Formula & Space group & Theory & Volume [Å³ per atom] & measured \\
\hline
BAlAsBi & #160 & DFT-LDA & 21.2 & - \\
Sc4AlGaN6 & #8 & DFT (PBEsol) & 12.3 & - \\
YAl5N6 & C2/m & DFT (PBE) & 9.6 & - \\
baddeleyite-type NbNO & P21/c & DFT (PBEsol) & 10.5 & volume = 10.65 Å³/atom (diffraction) \\
rock-salt InSb & Fm-3m & DFT (PBEsol) & 27.5 & InSb (F-43m): volume = 33.98 Å³/atom (diffraction) \\
In6WO12 & #148 & DFT (r2SCAN) & 12.4 & volume = 12.19 Å³/atom (diffraction) \\
InScO3 & #156 & DFT (PBEsol) & 11.6 & - \\
lanthanum tantalate & #119 & DFT (PBEsol) & 16.0 & LaTaO4 (Cmc21): volume = 13.63 Å³/atom (diffraction) \\
cadmium(II) oxide & #216 & SevenNet-0 (machine-learned potential) & 17.1 & CdO (Fm-3m): volume = 12.94 Å³/atom (diffraction) \\
NaI & Fm-3m & DFT (PBE) & 34.8 & volume = 33.90 Å³/atom (diffraction) \\
TiGeSi & #15 & SevenNet-0 (machine-learned potential) & 15.2 & - \\
cubic scandium mononitride & - & DFT (PBEsol) & 11.1 & volume = 11.46 Å³/atom (diffraction) \\
InSn3 & #139 & DFT (r2SCAN) & 27.0 & - \\
TaNb2V3N6 & #38 & PET-OMAD-S (machine-learned potential) & 9.4 & - \\
SrPbHfTiO6 & #82 & MACE-MPA-0 (machine-learned potential) & 13.2 & - \\
wurtzite zinc(II) oxide & - & DFT (PBEsol) & 11.9 & volume = 11.90 Å³/atom (293 K, diffraction) \\